First-principles data

| formula | symmetry | system | theory | remark | result | measured |
|---|---|---|---|---|---|---|
| CuAu2 | P-3m1, No. 164 | indium on the gold site (InAu), 1 in 18 | AM05 | doubtful: it includes the strain energy of another functional's geometry | ΔE_sub -0.28 eV | - |
| rock-salt ScSb | Fm-3m | (001) surface, 8.8 Å film | PBE | - | nearest-neighbor distance averaged over all atoms 2.887 angstrom; slab thickness d between the centres of the outermost atoms 6.102 angstrom; minimum interatomic distance 2.830 angstrom | - |
| Ge2BiSbTe5 | Cm, No. 8 | - | SevenNet-l3i5 (machine-learned potential) | - | heat of formation -0.10 eV atom⁻¹ | - |
| Ru8Ge2BP | I4mm, No. 107 | - | PET-OMat-S (machine-learned potential) | - | ω_max(Γ) of the simulation cell 450.4 cm⁻¹ | - |
| InCu2AlO4 | P-3m1, No. 164 | - | PBE | - | heat of formation -1.48 eV atom⁻¹ | - |
| Au2Na | Fd-3m, No. 227 | platinum on the gold site (PtAu), 25% Pt | PBE | - | unit cell dimension a 7.885 angstrom; average nearest-neighbor distance at the 6-coordinate dopant site 2.762 angstrom; relative change in mean atomic volume -3.328 % | - |
| PdTh(001) | Pnma, No. 62 | 11.6 Å film | PBEsol | - | vacuum work function 3.14 eV | - |
| GeSn5N8 | F-43m, No. 216 | - | HSE06@PBE | - | computed max. energy gap near EF 1.498 eV; computed energy separation between the highest filled and lowest empty states 1.498 eV | - |
| HfZr3C3N | C2/m | - | PBE | - | atomic volume 12.7 Å³/atom | - |
| Zr2SiGe(010) | Pmn21, No. 31 | 21.0 Å film | r2SCAN | - | vacuum work function 2.58 eV | - |
| Ga2TiHfAs2 | C2, No. 5 | - | PBEsol | - | heat of formation -0.59 eV atom⁻¹ | - |
| RuCoSi2 | P4/mmm | - | PET-OMat-S (machine-learned potential) | - | elastic constant C44 87.88 GPa | - |
| MgSn3O4 | - | nanosheet | PBEsol | - | unit cell dimension a 3.879 angstrom; cell parameter along the b axis 7.550 angstrom; nearest-neighbor distance averaged over all atoms 2.094 angstrom; distance between the outermost atomic planes 2.383 angstrom; average distance between Mg and its 4 nearest neighbours 1.987 angstrom | - |
| rubidium hexafluorosilicate | Fm-3m, No. 225 | - | PBE | - | heat of formation -3.15 eV atom⁻¹ | formation enthalpy = -2838 kJ/mol (single crystal, 298 K) |
| GaInSeTe | P3m1, No. 156 | nanosheet, 2 layers | PBE+D3(BJ) | - | cleavage energy Ecl 0.32 J/m² | - |
| Cu2Sb-type manganese aluminum germanide | P4/nmm, No. 129 | - | PBEsol | - | unit cell dimension a 3.847 angstrom; c 5.835 angstrom; density 5.944 g cm⁻³; nearest-neighbor distance averaged over all atoms 2.507 angstrom; minimum interatomic distance 2.504 angstrom | a = 3.914, c = 5.933 Å (diffraction), density = 5.65 g/cm³ (tetragonal) |
| Mo2WNbS8 | Pmm2, No. 25 | neutral tungsten antisite on the molybdenum site (WMo) (site 2 of 2), 24-atom cell | rev-vdW-DF2 | - | average displacement of first-nearest-neighbor atoms away from the defect site 0.000 angstrom; largest host-atom relaxation distance 0.006 angstrom | - |
| PtSnS4 | C2/m, No. 12 | - | HSE06 | - | computed minimum direct band gap 2.057 eV | - |
| MoTiN2 | P3m1, No. 156 | indium on the molybdenum site (InMo) (site 2 of 2), 1 in 8 | LDA | - | density of states within about 0.4 eV of the Fermi energy 0.517 states/eV per atom | - |
| SnSi2Ge | P3m1, No. 156 | - | PBE | - | heat of formation 0.14 eV atom⁻¹ | - |
| chalcopyrite zinc tin antimonide(110) | - | 4.5 Å film | PBEsol | - | surface formation energy 0.47 J/m² | - |
| Nb4TaHfN6 | Pm, No. 6 | neutral tantalum antisite on the niobium site (TaNb) (site 1 of 4), 24-atom cell | r2SCAN | - | density of states within about 0.4 eV of the Fermi energy 0.269 states/eV per atom | - |
| In | I4/mmm | Mg substituting for In, 1 in 27 | r2SCAN | - | ΔE_sub -0.16 eV | - |
| Bi2Sb4Se3Te6 | - | tin on the antimony site (SnSb) (site 1 of 2) in a sheet, 25% Sn | PBE | - | unit cell dimension a 4.228 angstrom; cell parameter along the b axis 22.19 angstrom; distance between the outermost atomic planes 7.255 angstrom; average nearest-neighbor distance at the 6-coordinate dopant site 3.020 angstrom; areal strain based on area per atom -0.524 % | - |